Simulation summary

When rock-salt CaS (Fm-3m) is calculated with revPBE (remark: without LO-TO splitting), the maximum zone-center phonon frequency (no LO-TO splitting) is 203 cm^-1. Experimentally, it has a highest zone-centre phonon of 232 cm⁻¹ (infrared spectroscopy). We ran vdW-DF2 on SbSeI (antimony selenoiodide) (Pnma, no. 62) (remark: without LO-TO splitting) and found that its maximum zone-center phonon frequency (no LO-TO splitting) is 189 cm^-1. In experiments on SbSeI (Pnma), the highest zone-centre phonon is 207 cm⁻¹ (film, Raman). We ran PET-OMAD, harmonic, on a structure that the potential relaxed and DFT didn't on stibnite Sb2S3 (Pnma) (remark: without LO-TO splitting) and found that its maximum zone-center phonon frequency (no LO-TO splitting) is 318 cm^-1. When rock-salt magnesium oxide is calculated with optB88-vdW (remark: without LO-TO splitting), the maximum zone-center phonon frequency (no LO-TO splitting) is 382 cm^-1. Experimentally, it has a highest zone-centre phonon of 396 cm⁻¹ (rocksalt, single crystal, 300 K, infrared spectroscopic ellipsometry). When double perovskite cesium sodium iron chloride is calculated with rev-vdW-DF2 (remark: without LO-TO splitting), the maximum zone-center phonon frequency (no LO-TO splitting) is 280 cm^-1. When it is measured, the highest zone-centre phonon is 299.7 cm⁻¹ (single crystal, 110 K, polarised Raman scattering). When Ta4AlC3 MAX phase is calculated with rev-vdW-DF2 (remark: without LO-TO splitting), the maximum zone-center phonon frequency (no LO-TO splitting) is 679 cm^-1. Measurements on it find a highest zone-centre phonon of 685 cm⁻¹ (α, highest Raman-active mode, E1g, Raman spectroscopy). We ran revPBE+D3 on delafossite LaCuO2 (R-3m, no. 166) (remark: without LO-TO splitting) and found that its maximum zone-center phonon frequency (no LO-TO splitting) is 631 cm^-1. When it is measured, the highest zone-centre phonon is 652 cm⁻¹ (3-layer polytype, powder, Raman). When double perovskite barium magnesium tungstate is calculated with AM05 (remark: without LO-TO splitting), the maximum zone-center phonon frequency (no LO-TO splitting) is 805 cm^-1. In experiments on it, the highest zone-centre phonon is 817 cm⁻¹ (ordered perovskite, nu1 mode of WO6 octahedron, Raman). We ran vdW-DF3-opt2 on AgAuTe4 (P2/c) (remark: without LO-TO splitting) and found that its maximum zone-center phonon frequency (no LO-TO splitting) is 162 cm^-1. When it is measured, the highest zone-centre phonon is 158 cm⁻¹ (300 K, polarized Raman). When C (carbon) (Fd-3m, no. 227) is calculated with vdW-DF2 (remark: without LO-TO splitting), the maximum zone-center phonon frequency (no LO-TO splitting) is 1259 cm^-1. Experiment gives C (Fd-3m) a highest zone-centre phonon of 1332 cm⁻¹ (diamond, single crystal, T2g, Raman). We ran MS2 on URu2Si2 (I4/mmm) (remark: without LO-TO splitting) and found that its maximum zone-center phonon frequency (no LO-TO splitting) is 463 cm^-1. As measured, it has a highest zone-centre phonon of 429.1 cm⁻¹ (body-centred tetragonal, single crystal, inelastic neutron scattering). When LiF (Fm-3m) is calculated with revPBE+D3 (remark: without LO-TO splitting), the maximum zone-center phonon frequency (no LO-TO splitting) is 318 cm^-1. Measurements on it find a highest zone-centre phonon of 305.2 cm⁻¹. We ran r2SCAN+U, harmonic on pyrophanite (MnTiO3) (R-3) (remark: without LO-TO splitting) and found that its maximum zone-center phonon frequency (no LO-TO splitting) is 676 cm^-1. Experimentally, it has a highest zone-centre phonon of 684 cm⁻¹ (ilmenite, ceramic, 300 K, Raman spectroscopy). When cubic boron nitride is calculated with LAK (remark: without LO-TO splitting), the maximum zone-center phonon frequency (no LO-TO splitting) is 1048 cm^-1. Measurements on BN (F-43m) find a highest zone-centre phonon of 1055 cm⁻¹ (zinc blende, UV Raman). We ran HSE06+D3 on LaVO4 (P21/c) (remark: without LO-TO splitting) and found that its maximum zone-center phonon frequency (no LO-TO splitting) is 933 cm^-1. As measured, it has a highest zone-centre phonon of 882 cm⁻¹ (single crystal, polarized Raman). When tetragonal magnesium fluoride is calculated with HSE06 (remark: without LO-TO splitting), the maximum zone-center phonon frequency (no LO-TO splitting) is 511 cm^-1. In experiments on it, the highest zone-centre phonon is 515 cm⁻¹ (polarized Raman scattering at room temperature). When alpha-tin is calculated with revPBE (remark: without LO-TO splitting), the maximum zone-center phonon frequency (no LO-TO splitting) is 168 cm^-1. Experimentally, Sn (alpha (diamond cubic), Fd-3m) has a highest zone-centre phonon of 196.7 cm⁻¹ (film, 300 K, Raman mapping). When skutterudite cobalt triarsenide is calculated with optB86b-vdW (remark: without LO-TO splitting), the maximum zone-center phonon frequency (no LO-TO splitting) is 314 cm^-1. When Nb2CAs MAX phase (P63/mmc, no. 194) is calculated with r2SCAN0 (remark: without LO-TO splitting), the maximum zone-center phonon frequency (no LO-TO splitting) is 624 cm^-1. We ran r2SCAN0 on rock-salt rubidium bromide (remark: without LO-TO splitting) and found that its maximum zone-center phonon frequency (no LO-TO splitting) is 88 cm^-1. Experimentally, RbBr (Fm-3m) has a highest zone-centre phonon of 88 cm⁻¹ (film, far-infrared transmission). When Rb2ZrF6 (rubidium hexafluorozirconate) (P-3m1, no. 164) is calculated with BLYP (remark: without LO-TO splitting), the maximum zone-center phonon frequency (no LO-TO splitting) is 544 cm^-1. We ran revPBE on wurtzite cadmium selenide (remark: without LO-TO splitting) and found that its maximum zone-center phonon frequency (no LO-TO splitting) is 167 cm^-1. We ran LAK on delafossite copper indium oxide (R-3m, no. 166) (remark: without LO-TO splitting) and found that its maximum zone-center phonon frequency (no LO-TO splitting) is 651 cm^-1. In the lab, CuInO2 (R-3m) shows a highest zone-centre phonon of 678 cm⁻¹ (3-layer polytype, powder, Raman). We ran BLYP on hcp Zn (P63/mmc) (remark: it relaxed far from the starting structure; without LO-TO splitting) and found that its maximum zone-center phonon frequency (no LO-TO splitting) is 69 cm^-1. In the lab, it shows a highest zone-centre phonon of 4.57 THz (hcp, 80 K, Γ3+ mode). We ran r2SCAN+D4 on KF (potassium fluoride) (Fm-3m, no. 225) (remark: without LO-TO splitting) and found that its maximum zone-center phonon frequency (no LO-TO splitting) is 197 cm^-1. When KF (Fm-3m) is measured, the highest zone-centre phonon is 185.8 cm⁻¹. We ran PBE0 on scheelite-type calcium molybdate (remark: without LO-TO splitting) and found that its maximum zone-center phonon frequency (no LO-TO splitting) is 928 cm^-1. As measured, it has a highest zone-centre phonon of 877 cm⁻¹ (Raman spectroscopy). We ran vdW-DF2 on galena (PbS) (Fm-3m) (remark: negative for an imaginary frequency, though too near zero to be told from a real one; without LO-TO splitting) and found that its maximum zone-center phonon frequency (no LO-TO splitting) is -19 cm^-1. Experiment gives it a highest zone-centre phonon of 65 cm⁻¹ (at 300 K). When delafossite CuGaO2 (R-3m) is calculated with r2SCAN+D4 (remark: without LO-TO splitting), the maximum zone-center phonon frequency (no LO-TO splitting) is 734 cm^-1. When it is measured, the highest zone-centre phonon is 729 cm⁻¹ (rhombohedral delafossite, Raman spectroscopy). When KNb3O8 (Cmcm) is calculated with vdW-DF3-opt2 (remark: without LO-TO splitting), the maximum zone-center phonon frequency (no LO-TO splitting) is 968 cm^-1. When spinel zinc chromite is calculated with PBE (remark: without LO-TO splitting), the maximum zone-center phonon frequency (no LO-TO splitting) is 645 cm^-1. Measurements on it find a highest zone-centre phonon of 688 cm⁻¹ (cubic spinel, single crystal, 300 K, Raman scattering). When rock-salt tin telluride is calculated with BLYP (remark: negative for an imaginary frequency, so the structure is unstable in this method; without LO-TO splitting), the maximum zone-center phonon frequency (no LO-TO splitting) is -68 cm^-1. In the lab, it shows a zone-centre TO phonon of 3.2 meV (rock salt, 4 K). When rock-salt NaBr (Fm-3m) is calculated with PBE+D3 (remark: without LO-TO splitting), the maximum zone-center phonon frequency (no LO-TO splitting) is 146 cm^-1. Experiment gives NaBr (Fm-3m) a highest zone-centre phonon of 135 cm⁻¹ (film, far-infrared transmission).